Computed values

Within GGA-PBEsol, N substituting for S (site 4 of 4) in CsCrP2S7 (C2) (1 in 28) (remark: doubtful: two programs disagree under PBEsol) is found to have a maximum site-projected spin moment of 2.646 μ_B. Within TM, the (110) surface of ZrMoO4 (I41/amd) (3.5 Å film) is found to have a maximum site-projected spin moment of 1.618 μ_B. Within HSEsol, the (001) surface of Tl2ReCl2Br4 (C2/m) (5.9 Å film) (remark: not the ground state) is found to have a maximum site-projected spin moment of 2.596 μ_B. Hg<sub>2</sub>NiO<sub>6</sub>Te (R-3) was studied in r2SCAN+rVV10 (remark: not the ground state), where its maximum site-projected spin moment equals 1.706 μ_B. Within HSE, the cesium iridium oxide Cs<sub>4</sub>IrO<sub>4</sub> (C2/m) (remark: doubtful: the run may have ended in a false, metastable or unconverged electronic or spin state) is found to have a maximum site-projected spin moment of 0.492 μ_B. When Cu3Nb2O8 (P-1) is measured, the ordered moment is 0.69 μB (triclinic, polar helicoidal magnetic phase, powder, for Cu, 1.6 K). Within r²SCAN, the copper niobium oxide Cu<sub>3</sub>Nb<sub>2</sub>O<sub>8</sub> (P-1) (remark: not the ground state) is found to have a maximum site-projected spin moment of 0.681 μ_B. Within TASK, the indium manganese vanadium fluoride InMnVF<sub>6</sub> (P312) is found to have a maximum site-projected spin moment of 4.689 μ_B. FeN<sub>3</sub>Pt<sub>3</sub>Ti<sub>6</sub>V<sub>2</sub> (C2/m) was studied in HSE, where its maximum site-projected spin moment equals 2.837 μ_B. the potassium iron chromium oxide KFeCr<sub>2</sub>O<sub>8</sub> (C2/m) was studied in r²SCAN (remark: not the ground state), where its maximum site-projected spin moment equals 3.987 μ_B. Within DD-RSH-CAM, Na substituting for Pb in beta-PbO (Pbcm) (1 in 16) is found to have a maximum site-projected spin moment of 0.212 μ_B. A sheet of MnPt2Se6 (C2/m) (2 layers) was studied in HSE, where its maximum site-projected spin moment equals 3.702 μ_B. the vanadium niobium oxide VNbO<sub>4</sub> (C2/m) was studied in r2SCAN+D3(BJ)-ATM, where its maximum site-projected spin moment equals 1.575 μ_B.